Calculated properties

Within PBEsol, Ru2CuNi (Pmm2, #25) (constrained to the Ru2PtNi lattice) is found to have an electron-phonon coupling constant λ of 0.356 and an electrons' mean free path at 300 K of 4.996 nm.
SrAg2Y (Fm-3m, #225) was studied in PBEsol (remark: doubtful: two programs disagree under PBEsol), where its electron-phonon coupling constant λ equals 0.431.
HfGe2 (Fddd, #70) was studied in r²SCAN, where its electron-phonon coupling constant λ equals 0.443 and its electrons' mean free path at 300 K equals 9.530 nm.
Within PBEsol, ZrAuCu4 (F-43m, #216) is found to have an electron-phonon coupling constant λ of 0.545 and an electrons' mean free path at 300 K of 3.352 nm.
Within r²SCAN, IrCo2Al3 (Cmmm, #65) is found to have an electron-phonon coupling constant λ of 0.075 and an electrons' mean free path at 300 K of 69.84 nm.
Within PBEsol, IrB (Cmcm, #63) (constrained to the NiB lattice) is found to have an electron-phonon coupling constant λ of 0.934 and an electrons' mean free path at 300 K of 4.542 nm.
Within r²SCAN, V2CSi (Pmn21, #31) is found to have an electron-phonon coupling constant λ of 0.341 and an electrons' mean free path at 300 K of 4.580 nm.
IrRu3 (Pmmm, #47) was studied in r²SCAN, where its electron-phonon coupling constant λ equals 0.684 and its electrons' mean free path at 300 K equals 5.606 nm.
Within r²SCAN, LaCu4Pd (F-43m, #216) is found to have an electron-phonon coupling constant λ of 0.487 and an electrons' mean free path at 300 K of 4.671 nm.
Within r²SCAN, ZrTiSi2 (Pmn21, #31) is found to have an electron-phonon coupling constant λ of 0.139 and an electrons' mean free path at 300 K of 15.19 nm.
ZrTa2NbB4 (Pmm2) was studied in r²SCAN, where its electron-phonon coupling constant λ equals 0.260 and its electrons' mean free path at 300 K equals 12.42 nm.
HfTaNbC3 (P3m1, #156) (+2.4% (11-20) biaxial strain) was studied in r²SCAN, where its electron-phonon coupling constant λ equals 0.810 and its electrons' mean free path at 300 K equals 3.885 nm.
NbVN2 (Pmm2, #25) (m/n superlattice, m = 1, n = 1) was studied in PBEsol (remark: doubtful), where its electron-phonon coupling constant λ equals 0.097 and its electrons' mean free path at 300 K equals 25.92 nm.
NbW (Cmmm, #65) (at a pressure of 10 GPa) was studied in r²SCAN, where its electron-phonon coupling constant λ equals 0.280 and its electrons' mean free path at 300 K equals 16.64 nm.
MgZr3Zn2NiAl2 (Amm2, #38) was studied in PBEsol (remark: doubtful), where its electron-phonon coupling constant λ equals 0.357 and its electrons' mean free path at 300 K equals 4.222 nm.
Ti2TaC3 (Immm, #71) was studied in r²SCAN, where its electron-phonon coupling constant λ equals 0.464 and its electrons' mean free path at 300 K equals 7.507 nm.
Within r²SCAN, Ti2Nb4N3 (Cm, #8) is found to have an electron-phonon coupling constant λ of 0.305 and an electrons' mean free path at 300 K of 6.370 nm.
Within r²SCAN, SrLaSi2 (Pmc21, #26) is found to have an electron-phonon coupling constant λ of 0.628 and an electrons' mean free path at 300 K of 2.011 nm.
Within r²SCAN, La2ScZrP4 (P2/m, #10) (constrained to the Y2ScZrP4 lattice) is found to have an electron-phonon coupling constant λ of 0.198 and an electrons' mean free path at 300 K of 15.27 nm.
Cu3Al5 (P2/m, #10) was studied in r²SCAN, where its electron-phonon coupling constant λ equals 0.331 and its electrons' mean free path at 300 K equals 15.48 nm.
Within r²SCAN, MgSc2Al (Fm-3m, #225) (constrained to the MgY2Al lattice) is found to have an electron-phonon coupling constant λ of 0.233 and an electrons' mean free path at 300 K of 6.601 nm.
Within r²SCAN, CaLaPdAg (F-43m, #216) is found to have an electron-phonon coupling constant λ of 0.489 and an electrons' mean free path at 300 K of 5.321 nm.
Ti3Mo (Cmcm, #63) was studied in PBEsol (remark: doubtful), where its electron-phonon coupling constant λ equals 1.129 and its electrons' mean free path at 300 K equals 1.376 nm.
V6CoPd (Pm-3, #200) was studied in PBEsol (remark: doubtful), where its electron-phonon coupling constant λ equals 0.810 and its electrons' mean free path at 300 K equals 1.456 nm.
Within r²SCAN, RhPtZnCd (Pmmm) (on the lattice of RhPtZnIn) is found to have an electron-phonon coupling constant λ of 0.221 and an electrons' mean free path at 300 K of 16.34 nm.
Mo ((110) biaxial strain, ε∥ = +1.6%, ε⊥ = 0) was studied in PBEsol, where its electron-phonon coupling constant λ equals 0.447 and its electrons' mean free path at 300 K equals 11.78 nm. In experiments on unstrained Mo (Im-3m), the electron–phonon coupling constant is 0.41 (by McMillan's formula, inverted McMillan formula from Tc and the Debye temperature).
Within r²SCAN, TaNb2C2 (Immm) is found to have an electron-phonon coupling constant λ of 0.337 and an electrons' mean free path at 300 K of 8.270 nm.
Within r²SCAN, W2RhNi (Pmm2) is found to have an electron-phonon coupling constant λ of 0.376 and an electrons' mean free path at 300 K of 6.183 nm.
Ti4AuIn3 (P4/mmm, #123) was studied in r²SCAN (remark: doubtful: the k-mesh, or the interpolation on it, may be too coarse), where its electron-phonon coupling constant λ equals 0.450.
Within r²SCAN, MoIrGe (F-43m, #216) is found to have an electron-phonon coupling constant λ of 0.598 and an electrons' mean free path at 300 K of 3.361 nm.
fluorite-type LaH2 (Fm-3m, #225) (+3% (110) biaxial strain) was studied in PBEsol, where its electron-phonon coupling constant λ equals 0.204 and its electrons' mean free path at 300 K equals 9.873 nm.
Cu3Au-type PtCu3 was studied in r²SCAN, where its electron-phonon coupling constant λ equals 0.128 and its electrons' mean free path at 300 K equals 30.21 nm.